{"formula": "MnLiAs(100) surface", "sg": "P4/nmm", "case": "3.8 Å film", "xc": "LDA", "remark": "not the ground state; doubtful: it includes the strain energy of another functional's geometry", "surface energy [J/m²]": 1.12}
{"formula": "AlSc₂N₃(001) surface", "sg": "Immm", "case": "9.2 Å film", "xc": "LAK", "ionization potential [eV]": 3.62}
{"formula": "chalcopyrite silver indium diselenide(110) surface", "sg": "I-42d", "case": "10.9 Å film", "xc": "PBE+D3(BJ)", "remark": "doubtful: it includes the strain energy of another functional's geometry", "surface energy [J/m²]": 0.45}
{"formula": "AlBNSb", "sg": "R3m", "xc": "PBE", "density of states within about 0.4 eV of the Fermi level [states/eV per atom]": 0.146}
{"formula": "NaTl (sodium thallide)", "case": "(110) thin film, about 8 Å thick", "xc": "r2SCAN", "work function [eV]": 3.13}
{"formula": "NiHfSi₂", "sg": "Pmn2₁", "xc": "r2SCAN", "remark": "doubtful: it includes the strain energy of another functional's geometry", "energy of formation [eV per atom]": -0.56}
{"formula": "GaInAg₂Se₄(100) surface", "sg": "I-4", "case": "6.0 Å film", "xc": "PBE+D3", "remark": "doubtful: it includes the strain energy of another functional's geometry", "surface energy [J/m²]": 0.77}
{"formula": "AlW₂N", "sg": "P6₃/mmc", "case": "oxygen at the nitrogen position (ON), 1 in 8", "xc": "r2SCAN", "remark": "doubtful: it includes the strain energy of another functional's geometry", "substitution energy [eV]": -0.68}
{"formula": "BiSbSeTe₂", "sg": "R3m", "case": "two-dimensional (2D) nanosheet, 1 layer", "xc": "PET-OMat-S (machine-learned potential)", "remark": "doubtful: it includes the strain energy of another functional's geometry", "energy of formation [eV per atom]": -0.19}
{"formula": "GeC", "sg": "Imm2", "case": "sheet, 1 layer", "xc": "rev-vdW-DF2", "remark": "doubtful", "work function [eV]": 5.22}
{"formula": "In₄CuAg", "sg": "I422", "xc": "PET-OMAD-S (machine-learned potential)", "volume [Å³ per atom]": 20.5}
{"formula": "rutile germanium oxide(110) surface", "case": "6.3 Å film", "xc": "PBEsol+D3(BJ)", "calculated smallest direct gap [eV]": 1.774, "lab value": "bulk GeO2 (rutile, P42/mnm): band gap 4.6 eV (single crystal, spectroscopic ellipsometry)"}
{"formula": "ZnMg₂O₃", "sg": "P-3m1", "xc": "LDA", "energy of formation [eV per atom]": -2.63}
{"formula": "SnMg₂GeO₆", "sg": "R3", "case": "neutral germanium-on-magnesium antisite (GeMg) (site 1 of 2), 40-atom cell", "xc": "PW91", "calculated widest gap near the Fermi level [eV]": 1.793, "calculated gap between filled and empty levels [eV]": 1.408}
{"formula": "Mo₃W(0001) surface", "sg": "R-3m", "case": "3.7 Å film", "xc": "r2SCAN", "work function [eV]": 4.08}
{"formula": "chalcopyrite AGS", "xc": "PBEsol", "energy of formation [eV per atom]": -0.52, "lab value": "formation enthalpy -302.8 kJ/mol (298 K, EMF)"}
{"formula": "ZnMgO₂", "sg": "P3m1", "xc": "rigid-ion Morse (force field)", "volume [Å³ per atom]": 11.8}
{"formula": "MoTaSe₄", "sg": "P-6m2", "case": "bismuth at the molybdenum position (BiMo), 1 in 4", "xc": "optB88-vdW", "remark": "doubtful: it includes the strain energy of another functional's geometry", "substitution energy [eV]": 4.16}
{"formula": "CdZnSe2", "sg": "R3m", "xc": "PBEsol", "energy of formation [eV per atom]": -0.59}
{"formula": "3R-copper indium oxide(10-10) surface", "case": "4.8 Å film", "xc": "PBE+D3(BJ)", "work function [eV]": 5.48}
{"formula": "4H-zinc(II) selenide(10-10) surface", "case": "10.3 Å film", "xc": "LDA", "remark": "doubtful: it includes the strain energy of another functional's geometry", "surface energy [J/m²]": 0.65, "lab value": "ZnSe (F-43m): surface energy 0.6 J/m² ((110) face, fracture energy, fracture experiments)"}
{"formula": "HfTaTi2O8", "sg": "C2/m", "xc": "r2SCAN", "calculated band gap [eV]": 0.00}
{"formula": "GaIn₃Se₅S", "sg": "P1", "xc": "PBE", "mean distance from Se to its 4 nearest neighbours [Å]": 2.760}
{"formula": "Be₂CaGe₂", "sg": "P4/nmm", "xc": "SevenNet-0 (machine-learned potential)", "energy of formation [eV per atom]": -0.29}